Computed values

Calculations on B6AsSb5 [#156] with SevenNet-0 (machine-learned potential) (remark: without LO-TO splitting) yield a highest phonon wavenumber at q = 0 (without LO–TO splitting) of 585 1/cm.
Calculations on MgAl4HfN6 [#8] with PET-OMAD-S (machine-learned potential) (remark: without LO-TO splitting) yield a highest phonon wavenumber at q = 0 (without LO–TO splitting) of 746 1/cm.
With PBEsol, we obtain for Mg3Al2N4 [#15] (under biaxial strain of -1.5% in the (010) plane) (remark: without LO-TO splitting) a highest phonon wavenumber at q = 0 (without LO–TO splitting) of 802 1/cm.
Calculations on GeSiO4 [#65] (uniaxial strain ∥ [001]: -1.2%) with rigid-ion Morse (force field) (remark: without LO-TO splitting) yield a highest phonon wavenumber at q = 0 (without LO–TO splitting) of 1008 1/cm.
With SevenNet-l3i5 (machine-learned potential), we obtain for Hf3Zr2Si4N [R3m] (remark: doubtful: it relaxed to a cell whose proportions differ from the given one's by over 8%; without LO-TO splitting) a highest phonon wavenumber at q = 0 (without LO–TO splitting) of 454 1/cm.
Calculations on sinoite (disilicon dinitride oxide) with r2SCAN (remark: without LO-TO splitting) yield a highest phonon wavenumber at q = 0 (without LO–TO splitting) of 1081 1/cm.
Calculations on GeSi5N8 [#82] (under 8 GPa pressure) with PBEsol (remark: without LO-TO splitting) yield a highest phonon wavenumber at q = 0 (without LO–TO splitting) of 972 1/cm.
Calculations on Bi3Sb [#6] with PET-OMAD-S (machine-learned potential) (remark: without LO-TO splitting) yield a highest phonon wavenumber at q = 0 (without LO–TO splitting) of 114 1/cm.
With GFN1-xTB (tight binding), we obtain for CuPt-ordered GaAlAs2 (uniaxial strain ∥ [0001]: -3%) (remark: without LO-TO splitting) a highest phonon wavenumber at q = 0 (without LO–TO splitting) of 338 1/cm.
With PET-MAD-S 1.6 (machine-learned potential), we obtain for WRu3N4 [#164] (remark: without LO-TO splitting) a highest phonon wavenumber at q = 0 (without LO–TO splitting) of 539 1/cm.
With PET-OMAD-S (machine-learned potential), we obtain for B3Nb3N8 [P-6] (remark: without LO-TO splitting) a highest phonon wavenumber at q = 0 (without LO–TO splitting) of 1056 1/cm.
With PW91, we obtain for Pb3Se2Te [#164] (remark: without LO-TO splitting) a highest phonon wavenumber at q = 0 (without LO–TO splitting) of 138 1/cm.
Calculations on ZrSnO4 [#65] with PBEsol (remark: without LO-TO splitting) yield a highest phonon wavenumber at q = 0 (without LO–TO splitting) of 744 1/cm.
With PET-OMat-S (machine-learned potential), we obtain for Pt3Cd3SnSb [Pm] (remark: without LO-TO splitting) a highest phonon wavenumber at q = 0 (without LO–TO splitting) of 183 1/cm.
With MACE-MPA-0 (machine-learned potential), we obtain for TaNbN2 [#164] (remark: without LO-TO splitting) a highest phonon wavenumber at q = 0 (without LO–TO splitting) of 627 1/cm.
With PBE, we obtain for rock-salt lanthanum monoselenide (remark: without LO-TO splitting) a highest phonon wavenumber at q = 0 (without LO–TO splitting) of 177 1/cm.
With MACE-MPA-0 (machine-learned potential), we obtain for YScAlN3 [#156] (under biaxial strain of +0.5% in the (0001) plane) (remark: without LO-TO splitting) a highest phonon wavenumber at q = 0 (without LO–TO splitting) of 644 1/cm.
With PET-OMat-S (machine-learned potential), we obtain for TaBGe2 [#160] (remark: without LO-TO splitting) a highest phonon wavenumber at q = 0 (without LO–TO splitting) of 488 1/cm.
Calculations on Ca2SnTiO6 [Pmm2] with SevenNet-l3i5 (machine-learned potential) (remark: without LO-TO splitting) yield a highest phonon wavenumber at q = 0 (without LO–TO splitting) of 751 1/cm.
With PBE, we obtain for boron antimonide [#216] (remark: without LO-TO splitting) a highest phonon wavenumber at q = 0 (without LO–TO splitting) of 582 1/cm.
Calculations on InAlPSb [#25] (+4.5% [010]/[100] shear strain) with PBE (remark: without LO-TO splitting) yield a highest phonon wavenumber at q = 0 (without LO–TO splitting) of 350 1/cm.
With PBEsol, we obtain for gallia [#160] (remark: without LO-TO splitting) a highest phonon wavenumber at q = 0 (without LO–TO splitting) of 692 1/cm. Experiment gives Ga2O3 (β, C2/m) a highest zone-centre phonon of 772 cm⁻¹ (298 K, Ag(10), highest Raman-active mode).
With optB88-vdW, we obtain for 3R-tungsten disulphide (under 0.5 GPa pressure) (remark: without LO-TO splitting) a highest phonon wavenumber at q = 0 (without LO–TO splitting) of 421 1/cm. In experiments on WS2 (P63/mmc) at ambient pressure, the highest zone-centre phonon is 438.3 cm⁻¹ (powder, 300 K, infrared reflectance).
Calculations on ZrCoBi [F-43m] (-1.5% uniaxial strain along [110]) with PET-OMAD-S (machine-learned potential) (remark: without LO-TO splitting) yield a highest phonon wavenumber at q = 0 (without LO–TO splitting) of 228 1/cm.